NbNiSi (P-62m)
functional: optB86b-vdW
electronic density of states near the Fermi level (within about 0.2 eV): 0.811 states/eV per atom

Pt3Hf (Pm-3m), at the lattice parameters of VPt3
functional: r2SCAN+SOC
theoretical Eg: 0.0 eV

TaLaBa2O6 (C2/m)
functional: hybrid DFT (HSE06)
remark: without LO-TO splitting
maximum zone-center phonon frequency (no LO-TO splitting): 793 cm-1

Ge2ZnS2Te (P3m1)
functional: DFT (r2SCAN)
remark: doubtful: it relaxed to a cell whose proportions differ from the given one's by over 8%
effective mass of electrons: 0.37 mₑ

Ga2InBSb3P (Cm)
functional: PET-OMat-S (machine-learned potential)
average volume per atom: 26 Å3/atom

TiW2HfO8 (Imm2)
functional: SevenNet-0 (machine-learned potential)
minimum optical phonon frequency ω_min at the Γ point (imaginary modes negative): -199.2 cm-1

Al7AuCa2 (P-4m2)
functional: MACE-MPA-0 (machine-learned potential)
remark: without LO-TO splitting
maximum zone-center phonon frequency (no LO-TO splitting): 354 cm-1

AlTi3Co4 (Im-3m)
functional: DFT (r2SCAN)
remark: without LO-TO splitting
maximum zone-center phonon frequency (no LO-TO splitting): 338 cm-1

Nb3ZrC2P2 (P3m1)
functional: DFT-PBEsol
remark: without LO-TO splitting
maximum zone-center phonon frequency (no LO-TO splitting): 616 cm-1

RhCaN (P4_2/mmc)
functional: hybrid DFT (HSE06)
average volume per atom: 16 Å3/atom

Bi2OS2 (P4/nmm), (001) plane strained biaxially by +3%
functional: HSE06+D3
remark: without LO-TO splitting
maximum zone-center phonon frequency (no LO-TO splitting): 475 cm-1

ordered InP0.8Sb0.2 (R3m)
functional: DFT-PBEsol
remark: doubtful
mean κ_lat (T = 300 K): 11.56 W m-1 K-1
c-axis lattice thermal conductivity at 300 K: 6.890 W m-1 K-1
directionally averaged lattice thermal conductivity at 300 K without isotope scattering: 11.60 W m-1 K-1

3R-WS2 (R3m), at 2 GPa
functional: HSEsol
theoretical Eg: 1.4 eV
lab value: WS2 (3R, R3m) at ambient pressure: optical gap = 2.07 eV

SrLiAs (P4/nmm)
functional: hybrid DFT (HSE06)
formation energy: -1.1 eV/atom

AlAgRu4Mo2 (R-3m), -2.4% axial strain in the [0001] direction
functional: DFT (r2SCAN)
electronic density of states near the Fermi level (within about 0.2 eV): 0.304 states/eV per atom
strain energy: 8.419 meV per atom
σ_uniaxial (tensile > 0): -8.016 GPa

chalcopyrite ZnGeSb2
functional: r2SCAN+SOC
remark: doubtful: it includes the strain energy of another functional's geometry
formation energy: -0.1 eV/atom

Sn3TaS5Se3 (Pm)
functional: vdW-DF-cx
electronic density of states near the Fermi level (within about 0.4 eV): 0.200 states/eV per atom

3R-MoS2 (R3m)
functional: PBE0
theoretical min. direct gap: 3.026 eV

RuTiSi (I4mm)
functional: optB88-vdW
average volume per atom: 14 Å3/atom
lab value: RuTiSi (Ima2): volume = 14.16 Å³/atom (diffraction)

Cu3Ba2S5 (Cmmm), (001) plane strained biaxially by +2%
functional: HISS
remark: doubtful: it relaxed to a cell whose proportions differ from the given one's by over 8%
electronic density of states near the Fermi level (within about 0.2 eV): 0.095 states/eV per atom
strain energy: 8.339 meV per atom
avg. in-plane stress (+ = tension): 2.609 GPa

AgCsH2I4 (I422)
functional: r2SCAN+D4
theoretical Eg: 1.4 eV

Al4CN2O (I-42m)
functional: CHGNet 0.3.0 (machine-learned potential)
average volume per atom: 11 Å3/atom

Rh5Mg (R32), (0001) plane strained biaxially by +1.2%
functional: DFT (r2SCAN)
electronic density of states near the Fermi level (within about 0.2 eV): 1.397 states/eV per atom
strain energy: 4.858 meV per atom
avg. in-plane stress (+ = tension): 4.382 GPa

Mo3S2SeTe3 (Cm)
functional: rVV10
theoretical Eg: 0.6 eV

Ag3Ru (P-6m2), at the lattice parameters of RuRh3
functional: BEEF-vdW
remark: doubtful
total magnetic moment per atom: 0.2 μ_B/atom

PdV5 (Cmmm)
functional: MS-B86bl
electronic density of states near the Fermi level (within about 0.2 eV): 0.923 states/eV per atom

HfPdAgZn (F-43m)
functional: hybrid DFT (HSE06)
average volume per atom: 17 Å3/atom

rhombohedral perovskite NbKO3
functional: PET-OMat-S (machine-learned potential)
average volume per atom: 14 Å3/atom
lab value: NbKO3 (P4mm): volume = 12.98 Å³/atom (diffraction)

ordered In0.75Ga0.25S (R3m)
functional: HSE06+D3(BJ)
theoretical min. direct gap: 1.699 eV
directional harmonic mean hole mass ⟨1/mh*⟩⁻¹: 0.360 mₑ
VRH shear modulus G: 21.19 GPa
Hill-averaged Young's modulus: 53.33 GPa
single-crystal elastic constant C11: 93.79 GPa
single-crystal elastic constant C12: 30.01 GPa

MgSbS2Br (C2/m)
functional: DFT (r2SCAN)
average volume per atom: 24 Å3/atom

ordered IrGa0.5Al0.5 (P4/mmm)
functional: DFT (r2SCAN)
average volume per atom: 14 Å3/atom

Zn2HgCd2Te5 (R3m)
functional: Stillinger-Weber (force field)
remark: without LO-TO splitting
maximum zone-center phonon frequency (no LO-TO splitting): 264 cm-1